Calculated properties

Calculations on a nanosheet of tetragonal InP [No. 129] (1-layer slab) with MACE-MPA-0 (machine-learned potential) (remark: doubtful: it includes the strain energy of another functional's geometry) yield a formation energy of 0.1 eV per atom. Calculations on hexagonal PbCdCa [No. 189] with PBEsol yield a lattice constant a of 7.688 Å and a lattice constant c of 4.741 Å. Calculations on rhombohedral MoTiSrBa₂O₈ [No. 160] with PBEsol yield a mean electron effective mass of 3.08 electron masses. With PBE, we obtain for a neutral silicon vacancy (V_Si) in Cr3Si-type Mo₃Si (32-site supercell) a mean outward shift of the defect site's first shell of neighbours of -0.028 Å and a largest shift of a host atom of 0.029 Å. With PBE0@PBE, we obtain for M'-YTaO4 [P2/c] a theoretical smallest direct gap of 7.047 eV. As measured, YTaO4 (C2/c) has an optical gap of 5.0 eV (single crystal, absorption edge from Tauc plots of polarized transmittance). Calculations on Bi substituting for Ti in Ti2HfCN2 [Immm] (10% Bi) with PBEsol yield a density of states within about 0.4 eV of the Fermi level of 0.313 states/eV per atom. Calculations on monoclinic TaAlO₄ [No. 12] with r2SCAN yield a theoretical widest gap near the Fermi level of 4.676 eV and a theoretical gap between filled and empty levels of 4.676 eV. With PET-OMat-S (machine-learned potential), we obtain for the hexagonal ZrSiC₂ (101̄0) surface [No. 186] (5.7 Å slab) a surface energy of 1.0 J/m². Calculations on trigonal ordered Ga₀.₅Al₀.₅P [No. 156] with PBEsol yield a lattice constant a of 3.849 Å and a lattice constant c of 6.329 Å. Calculations on cubic AlZr₃ [No. 221] with PET-OMAD-S (machine-learned potential) yield a formation energy of -0.3 eV per atom. Calculations on an antimony dopant on a silicon site (Sb_Si) in monoclinic ScYSi₂O₇ [No. 5] (site fraction 1/6) with r2SCAN yield a substitution energy of 6.8 eV. With PBEsol, we obtain for the fcc Cu (001) surface (8.9 Å slab) a surface energy of 1.8 J/m². Experimentally, Cu (Fm-3m) has a mean surface energy of 1.65 J/m² (solid-vapor). Calculations on the monoclinic ordered PbS₀.₅Te₀.₅ (010) surface [No. 12] (4.4 Å slab) with PBEsol yield an ionization potential of 4.8 eV. With PBE+D3(BJ), we obtain for a nanosheet of Sb₂SeTe₂ an ionization potential of 4.8 eV. Calculations on the orthorhombic ordered Ta₀.₅Nb₀.₅N (100) surface [No. 44] (4.4 Å slab) with rev-vdW-DF2 (remark: doubtful: it includes the strain energy of another functional's geometry) yield a surface energy of 3.4 J/m². With PBEsol, we obtain for the hexagonal MoP (101̄0) surface [No. 194] (5.5 Å slab) a density of states within about 0.2 eV of the Fermi level of 0.749 states/eV per atom. With LDA, we obtain for InGa5Se4S2 [Cm] a mean electron effective mass of 0.11 electron masses. Calculations on rhombohedral Al₂CuAg [No. 160] with SevenNet-0 (machine-learned potential) yield a volume of 15 Å³ per atom. Calculations on the 3C-SiC (110) surface (9.3 Å layer with hydrogen surface passivation) with PBE yield a distance between the film's outermost nuclei other than H of 7.712 Å and a shortest distance between two atoms other than H of 1.875 Å. Calculations on the rhombohedral Ba₂N (112̄0) surface [No. 166] (10.1 Å slab) with PBE yield a surface energy of 0.3 J/m². Calculations on the cubic TiRu₂Nb (110) surface [No. 225] (4.4 Å slab) with PBEsol yield a mean distance to the nearest neighbour of 2.534 Å, a distance between the film's outermost nuclei of 2.166 Å and a shortest distance between two atoms of 2.534 Å. With PBEsol, we obtain for a cadmium dopant on an indium site (Cd_In) (site 4 of 4) in a sheet of ordered InSe₀.₇₅S₀.₂₅ (6.25% Cd doping) (remark: doubtful) an ionization potential of 5.8 eV. Calculations on trigonal GaInNAs [No. 156] with PBEsol yield a lattice constant a of 3.746 Å, a lattice constant c of 6.188 Å, a density of 6.039 g/cm³, a mean distance to the nearest neighbour of 2.131 Å and a shortest distance between two atoms of 1.948 Å. With r2SCAN, we obtain for a neutral silicon interstitial (Siᵢ) in trigonal SnSi₅C₆ [No. 156] (48-site supercell) a largest shift of a host atom of 1.044 Å.